BaI2 (space group P-62m, no. 189) by PBEsol → elastic stiffness c33 32.52 GPa, elastic stiffness c44 13.90 GPa
rutile (TiO2) by PET-OMat-S (machine-learned potential) → cell volume per atom 10.7 Å^3/atom [measured: volume 10.41 Å³/atom (diffraction)]
Pb2FeCoO6 (space group Fm-3m, no. 225), at 12 GPa by rSCAN → magnetization M 0.49 μB per atom
ordered ZnSe0.4Te0.6 (space group R3m, no. 160), -3.6% biaxial strain in the (0001) plane by Stillinger-Weber (force field) → E(ε) − E(0) 37.74 meV/atom, average of the two in-plane principal stresses (tension taken as positive) -7.194 GPa
CoAg (space group Cmmm, no. 65) by revTPSS → computed band gap 0.00 eV
In2GaAlS6 (space group P-6m2) by HSE06 → computed band gap 1.40 eV
ordered Ta0.5Nb0.5P (space group Imm2, no. 44), -1% biaxial strain in the (010) plane by PBEsol → unit cell dimension a 3.274 angstrom, lattice constant b 3.349 angstrom, unit-cell edge length c 11.18 angstrom, ρ 9.097 g cm⁻³, mean nearest-neighbour distance 2.503 angstrom, shortest P–neighbor distance in the first coordination shell 2.496 angstrom
HfGeO4 (space group P-4m2, no. 115), at 8 GPa by PBE → volume change -4.880 %
TaMo2 (space group P-3m1, no. 164) by r2SCAN → heat of formation -0.11 eV atom⁻¹
Sc2InN3 (space group P-3m1, no. 164), +2% biaxial strain in the (10-10) plane, other dimensions held by HSEsol → computed band gap 1.72 eV
ZrSSe (space group P3m1, no. 156) by PBE+D3(BJ) → unit cell dimension a 3.686 angstrom, unit-cell edge length c 5.885 angstrom, ρ 4.849 g cm⁻³, mean nearest-neighbour distance 2.598 angstrom, shortest Zr–neighbor distance in the first coordination shell 2.551 angstrom, longest Zr–neighbour distance in the first coordination sphere 2.692 angstrom
Al2TaVO8 (space group Cm, no. 8) by PBEsol (remark: doubtful) → m_e* 3.25 m0
Hf3SiNb2N6 (space group P-3m1, no. 164) by PET-OMat-S (machine-learned potential) → cell volume per atom 10.9 Å^3/atom
KNbWO6 (space group Imma) by PBEsol → frequency of the lowest Γ-point optical mode (negative values denote imaginary frequencies) -136.1 cm-1
Pt2Co2GeSi3 (space group Pm, no. 6) by WC → near-Fermi-level density of states (DOS, window half-width ≈ 0.2 eV) 0.255 states/eV per atom
YMo4N5 (space group P4/mmm, no. 123) by PBEsol → unit cell dimension a 7.324 angstrom, unit-cell edge length c 3.273 angstrom, ρ 5.133 g cm⁻³, mean nearest-neighbour distance 1.930 angstrom, shortest Mo–neighbor distance in the first coordination shell 1.881 angstrom, longest Mo–neighbour distance in the first coordination sphere 1.941 angstrom